DFT results

1. K in Im-3m, -0.8% biaxial strain in the (110) plane: PBEsol dimensionless electron–phonon coupling λ_el-ph 0.121, electron mean free path λ (300 K) 39.26 nm; vs measured: unstrained K (Im-3m): electron–phonon coupling constant 0.13 (empirical, from tunnelling, Tc and specific heat)
2. zinc telluride: WC cell volume per atom 29 Å^3/atom; vs measured: volume 28.22 Å³/atom (diffraction)
3. molybdenum, under biaxial strain of +1.6% in the (001) plane, other dimensions fixed: PW91 ρλ figure of merit for basal-plane transport 6.316 10⁻¹⁶ Ω m², ρλ figure of merit for c-axis transport 6.250 10⁻¹⁶ Ω m², strain energy 14.52 meV/atom, average of the two in-plane principal stresses (tension taken as positive) 9.134 GPa
4. Zn2STe in P-4m2, +1.2% equibiaxial strain in (001): PBEsol calculated bandgap energy 0.9 eV; vs measured: unstrained ZnS0.5Te0.5 (alloy): band gap 2.36 eV
5. ScAlN2 in R-3m, -0.8% equibiaxial strain in (0001): PBEsol cell volume per atom 10 Å^3/atom
6. Cd2TeS in P-4m2: LDA ΔH_mix relative to CdTe (F-43m) and CdS (F-43m) 37.99 meV/atom
7. fluorite-type platinum dialuminide: rev-vdW-DF2 cell volume per atom 17 Å^3/atom; vs measured: volume 17.20 Å³/atom (diffraction)
8. IrCuAl2 in P4/mmm: r²SCAN (remark: doubtful) dimensionless electron–phonon coupling λ_el-ph 0.410
9. TaTiC in P3m1: PET-OMat-S (machine-learned potential) (remark: doubtful: the cell is unstable against strain in DFT) shear modulus (VRH average) 83.44 GPa, Hill-averaged Young's modulus 217.4 GPa, elastic stiffness c11 375.2 GPa, elastic stiffness c12 91.94 GPa, elastic stiffness c13 89.37 GPa, elastic stiffness c33 363.8 GPa
10. HfTi3N4 in P4/mmm: PBEsol density of states within about 0.2 eV of the Fermi energy 0.404 states/eV per atom
11. WSi3C4 in P3m1: PBE ΔH_f 0.0 eV atom⁻¹
12. rock-salt potassium hydride: HSE06 calculated bandgap energy 4.5 eV
13. In2PSb in P-4m2: LDA shear modulus (VRH average) 26.55 GPa, Hill-averaged Young's modulus 68.97 GPa, elastic stiffness c11 98.44 GPa, elastic stiffness c12 28.07 GPa, elastic stiffness c13 44.91 GPa, elastic stiffness c33 81.93 GPa
14. rutile GeO2 in P42/mnm, at 12 GPa: PET-OMAD-S (machine-learned potential) elastic stiffness c44 161.1 GPa, ν_VRH 0.362; vs measured: GeO2 (P42/mnm) at ambient pressure: C44 161.5 GPa (single crystal, ultrasonics); GeO2 (tetragonal, P42/mnm) at ambient pressure: Poisson's ratio 0.26
15. aluminium arsenide: GFN1-xTB (tight binding) cell volume per atom 22 Å^3/atom; vs measured: volume 22.67 Å³/atom (diffraction)
16. Ta3NbC2 in P3m1: PBEsol elastic stiffness c44 117.9 GPa, ν_VRH 0.280, polycrystalline longitudinal sound velocity 5.758 km s⁻¹, S-wave velocity of the polycrystalline material 3.186 km s⁻¹, Θ_D (elastic) 442.0 K